Simulation summary

## cubic BaTiO3 [No. 221], biaxially strained by -4.5% in the (001) plane, cell otherwise fixed
PBE results
energy relative to the unstrained cell: 76.09 meV/atom
mean in-plane stress, positive in tension: -22.99 GPa

## B3P2As [Cm]
MACE-MPA-0 (machine-learned potential) results
shear modulus (Hill average): 96.15 GPa
Young's modulus (Hill average): 240.6 GPa
Poisson's ratio (Hill average): 0.251
Vickers hardness (empirical estimate): 14.52 GPa
longitudinal speed of sound in a polycrystal: 8.780 km/s
transverse speed of sound in a polycrystal: 5.063 km/s

## Th2AsN2 [No. 139], P = 2 GPa
r²SCAN+rVV10 results
volume: 20.1 Å³/atom

## MoWTe4 [P-6m2]
rev-vdW-DF2 results
mean electron effective mass: 0.46 m_e

## Cr4ZrMo3N8 [No. 8], -3.6% axial strain along [010] at fixed cross-section
PET-OMat-S (machine-learned potential) results
energy relative to the unstrained cell: 17.37 meV/atom
uniaxial stress, positive in tension: -17.17 GPa

## InGa2As3 [No. 44], biaxially strained by +1% in the (010) plane, cell otherwise fixed
GFN1-xTB (tight binding) results
lowest optical phonon at the zone centre (negative if imaginary): 41.06 cm⁻¹

## ordered Mo0.5W0.5S2 [No. 187], biaxial ε∥ = +1%, (0001) plane
PET-MAD-S 1.6+D3(BJ) (machine-learned potential) results
remark: without LO-TO splitting
highest zone-center phonon frequency: 437 cm-1

## HfZrSn2S8 [No. 12], uniaxially strained by -0.5% along [010]
PBE results
mean electron effective mass: 0.21 m_e

## InTe, 2D sheet, in-plane strain: +1%, biaxial
LDA results
ionization energy: 5.57 eV

## TiTa2NbCo8 [No. 156]
PBEsol results
density of states within about 0.4 eV of the Fermi level: 1.409 states/eV per atom
spin polarisation near the Fermi level: -6.62 %
largest spin moment on one atom: 0.500 μB

## TiAsCl [No. 156], biaxial ε∥ = +3%, (0001) plane
PBE+D3(BJ) results
energy relative to the unstrained cell: 11.67 meV/atom
mean in-plane stress, positive in tension: 3.340 GPa

## VCoSi [No. 62], biaxial ε∥ = -1.5%, (001) plane
PBEsol results
energy relative to the unstrained cell: 6.740 meV/atom
mean in-plane stress, positive in tension: -6.312 GPa

## delafossite CuInO2 [R-3m]
r2SCAN results
lowest optical phonon at the zone centre (negative if imaginary): 121.9 cm⁻¹

## MgCr4Te8 [No. 166]
LDA results
density of states within about 0.4 eV of the Fermi level: 0.486 states/eV per atom
spin polarisation near the Fermi level: 50.81 %
largest spin moment on one atom: 2.811 μB

## TiAl2N3 [No. 63]
PBE results
density of states within about 0.4 eV of the Fermi level: 0.233 states/eV per atom

## Mg2SnGeO6 [No. 146], +2.25% shear deformation between [1-100] and [0001]
rigid-ion Morse (force field) results
energy relative to the unstrained cell: 0.962 meV/atom
shear stress: 1.278 GPa

## Pb5SnS4Se2 [P1], +1% biaxial strain in the (001) plane
PBEsol results
lattice constant a: 4.243 Å
lattice constant b: 8.488 Å
lattice constant c: 9.395 Å
density: 7.467 g/cm³
mean distance to the nearest neighbour: 2.912 Å
strain normal to the (001) plane: -0.168 %

## Hf2GeSiO8 [C2/m]
LDA results
volume: 10.3 Å³/atom

## hexagonal close-packed Ti
MACE-MPA-0 (machine-learned potential) results
volume: 17.3 Å³/atom
experiment: volume = 17.64 Å³/atom (diffraction)

## perovskite NaSbO3 [No. 62], relaxed from Pna2_1
PBEsol results
calculated band gap: 1.46 eV
experiment: NaSbO3 (ilmenite, R-3): band gap = 3.6 eV

## Bi3SbTe6 [No. 160]
HSE03 results
calculated smallest direct gap: 0.554 eV

## Pb3Sn2S2Se3 [R-3m]
PBE results
volume: 28.0 Å³/atom

## HfNb5Ti4Si6 [No. 38]
PBE results
density: 6.532 g/cm³
mean distance to the nearest neighbour: 2.603 Å
lattice constant a: 5.142 Å
lattice constant b: 13.40 Å
lattice constant c: 7.400 Å
mean distance from the Nb site to its 15 nearest neighbours: 3.026 Å

## ordered Zr0.25Ti0.75Si [No. 6], biaxial ε∥ = +1%, (001) plane
PET-MAD-S 1.6 (machine-learned potential) results
energy relative to the unstrained cell: 2.621 meV/atom
mean in-plane stress, positive in tension: 2.667 GPa